{"formula": "monoclinic YSc2In3N6", "sg": "No. 12", "case": "+0.5% (010) biaxial strain", "xc": "PBEsol", "length of lattice vector a [Å]": 14.40, "unit cell dimension b [Å]": 3.286, "c-axis length [Å]": 6.491, "density [g cm⁻³]": 6.762, "mean distance to the closest neighbouring atom [Å]": 2.271, "min. Y–1NN distance [Å]": 2.326}
{"formula": "rhombohedral InGa5N6", "sg": "No. 146", "xc": "PBEsol", "hole effective mass mh* harmonically averaged over directions [m_e]": 0.387}
{"formula": "orthorhombic Ti2TaVS8", "sg": "No. 35", "case": "(100)-plane biaxial strain: +1.5%, cell clamped out of plane", "xc": "PBEsol", "magnetization M [Bohr magnetons per atom]": 0.12}
{"formula": "orthorhombic AgPt2ScO4", "sg": "No. 71", "xc": "PBE", "remark": "doubtful: it relaxed to a cell whose proportions differ from the given one's by over 8%", "calculated band gap [eV]": 0.00}
{"formula": "trigonal Ba3SrNb2O9", "sg": "No. 164", "xc": "PBE", "length of lattice vector a [Å]": 5.983, "c-axis length [Å]": 7.802, "density [g cm⁻³]": 5.694, "mean distance to the closest neighbouring atom [Å]": 2.178, "min. Ba–1NN distance [Å]": 2.798, "longest Ba bond length in the first coordination shell [Å]": 2.995}
{"formula": "CuInTe2", "case": "2D form", "xc": "PBEsol", "CBM depth below vacuum [eV]": 4.10}
{"formula": "monoclinic ordered Hf0.5Ti0.5Si", "sg": "No. 11", "case": "+0.8% (001) biaxial strain", "xc": "PBEsol", "atomic volume [Å³ per atom]": 15.8}
{"formula": "monoclinic WS2", "sg": "No. 14", "case": "-1% axial strain in the [001] direction", "xc": "GFN1-xTB (tight binding)", "atomic volume [Å³ per atom]": 17.0, "measured": "unstrained WS2 (R3m): volume = 17.74 Å³/atom (diffraction)"}
{"formula": "spinel ZnCr2S4", "sg": "Fd-3m", "case": "-2.4% biaxial strain in the (001) plane", "xc": "PBE", "largest atomic spin magnetic moment [Bohr magnetons]": 2.706, "energy difference ΔE with respect to the unstrained lattice [meV/atom]": 9.589, "average in-plane stress (tensile positive) [GPa]": -3.410}
{"formula": "rhombohedral CuSbC2O6", "sg": "No. 148", "xc": "PBEsol", "atomic volume [Å³ per atom]": 11.1}
{"formula": "rhombohedral ordered InGa0.5Al0.5O3", "sg": "No. 146", "case": "+3% axial strain in the [11-20] direction", "xc": "GW (G0W0 from PBE)", "calculated smallest direct gap [eV]": 3.534}
{"formula": "tetragonal Ba8As4OH2", "sg": "No. 139", "case": "+1% axial strain in the [001] direction", "xc": "HSE06+D3(BJ)", "calculated band gap [eV]": 1.21}
{"formula": "tetragonal ordered In0.5Al0.5Sb", "sg": "No. 115", "case": "+1.5% (001) biaxial strain", "xc": "PBEsol", "length of lattice vector a [Å]": 4.549, "c-axis length [Å]": 6.219, "density [g cm⁻³]": 4.973, "mean distance to the closest neighbouring atom [Å]": 2.727, "min. Al–1NN distance [Å]": 2.697, "longest Al bond length in the first coordination shell [Å]": 2.697}
{"formula": "tetragonal ordered GaSb0.5As0.5", "sg": "No. 115", "case": "sheared by +1.12% between the [100] and [001] axes", "xc": "LDA", "remark": "doubtful: the gap is so narrow that the bands may be crossed or inverted", "calculated smallest direct gap [eV]": 0.075, "measured": "unstrained GaSb0.5As0.5 (alloy, F-43m): band gap = 0.81 eV"}
{"formula": "orthorhombic Ta2NbSi6", "sg": "No. 21", "case": "sheared by +4.5% between the [100] and [001] axes", "xc": "PBE", "mean distance to the closest neighbouring atom [Å]": 2.574, "min. Nb–1NN distance [Å]": 2.589, "longest Nb bond length in the first coordination shell [Å]": 2.848}
{"formula": "tetragonal SiO2", "sg": "No. 139", "xc": "PBEsol", "calculated smallest direct gap [eV]": 5.476, "measured": "SiO2 (P42/mnm): optical gap = 8.75 eV (single crystal, 290 K, optical absorption threshold)"}
{"formula": "trigonal TiS2", "sg": "No. 164", "case": "+2.25% axial strain in the [11-20] direction", "xc": "LDA", "atomic volume [Å³ per atom]": 17.5, "measured": "unstrained TiS2 (P-3m1): volume = 18.96 Å³/atom (diffraction)"}
{"formula": "Ti12In2TlSn", "sg": "P-6m2", "xc": "PBEsol", "length of lattice vector a [Å]": 5.839, "c-axis length [Å]": 9.464, "density [g cm⁻³]": 6.697, "mean distance to the closest neighbouring atom [Å]": 2.887, "min. Sn–1NN distance [Å]": 2.902, "longest Sn bond length in the first coordination shell [Å]": 2.920}
{"formula": "cubic CsPbBr3", "case": "sheared by +3.6% between the [110] and [001] axes", "xc": "PET-OMAD-S (machine-learned potential)", "energy difference ΔE with respect to the unstrained lattice [meV/atom]": 0.494, "shear component of the stress tensor [GPa]": 0.118}
{"formula": "alpha-Ta2C", "case": "-1.2% (0001) biaxial strain", "xc": "PET-MAD-S 1.6 (machine-learned potential)", "atomic volume [Å³ per atom]": 13.6, "measured": "unstrained Ta2C (P-3m1): volume = 13.77 Å³/atom (293 K, diffraction)"}
{"formula": "BaSrTi2O6", "sg": "Cm", "case": "+2% biaxial strain in the (001) plane", "xc": "PBEsol", "length of lattice vector a [Å]": 5.690, "unit cell dimension b [Å]": 5.681, "c-axis length [Å]": 7.748, "density [g cm⁻³]": 5.525, "mean distance to the closest neighbouring atom [Å]": 2.041, "min. Sr–1NN distance [Å]": 2.621}
{"formula": "nickeline (NiAs)", "sg": "No. 194", "case": "pressure: 5 GPa", "xc": "MACE-MPA-0 (machine-learned potential)", "atomic volume [Å³ per atom]": 14.1, "measured": "NiAs (P63/mmc) at ambient pressure: volume = 14.07 Å³/atom (diffraction)"}
{"formula": "trigonal HfMoCO", "sg": "No. 156", "xc": "PET-OMAD-S (machine-learned potential)", "atomic volume [Å³ per atom]": 11.1}
{"formula": "orthorhombic Fe4CoNi", "sg": "No. 38", "xc": "PBE", "length of lattice vector a [Å]": 4.010, "unit cell dimension b [Å]": 2.901, "c-axis length [Å]": 11.97, "density [g cm⁻³]": 8.131, "mean distance to the closest neighbouring atom [Å]": 2.455, "min. Co–1NN distance [Å]": 2.447}
{"formula": "WSeTe", "case": "2D form", "xc": "PBE0@PBE", "calculated band gap [eV]": 2.63}
{"formula": "hexagonal MoP", "sg": "No. 187", "case": "-0.8% (0001) biaxial strain", "xc": "PBE", "out-of-plane strain normal to (0001) [%]": 0.494}
{"formula": "D019 Fe3Sn", "sg": "No. 194", "case": "ferromagnetic (0001) sheets with alternating magnetization", "xc": "PBEsol", "DOS within ~0.2 eV of EF [states/eV per atom]": 0.956, "largest atomic spin magnetic moment [Bohr magnetons]": 2.141, "measured": "Fe3Sn (D0_19, P63/mmc): ordered moment = 2.27 μB (for Fe, 77 K)"}
{"formula": "trigonal Pb2Si6C7Ge", "sg": "No. 156", "case": "-2.4% (0001) biaxial strain", "xc": "GFN1-xTB (tight binding)", "calculated band gap [eV]": 0.00}
{"formula": "wurtzite MgO", "sg": "P63mc", "xc": "HSE06", "calculated smallest direct gap [eV]": 4.981, "measured": "MgO (Fm-3m): band gap = 7.8 eV"}
{"formula": "HfSi5Ge6", "sg": "P3m1", "xc": "r2SCAN", "remark": "doubtful: it includes the strain energy of another functional's geometry", "E_form [eV atom⁻¹]": 0.12}
{"formula": "monoclinic ordered Cd2FeSe1.5Te1.5", "sg": "No. 6", "xc": "PBE", "atomic volume [Å³ per atom]": 30.4}
{"formula": "orthorhombic ordered GaP0.4As0.4Sb0.2", "sg": "No. 44", "xc": "HSE06+D3(BJ)", "calculated band gap [eV]": 1.29}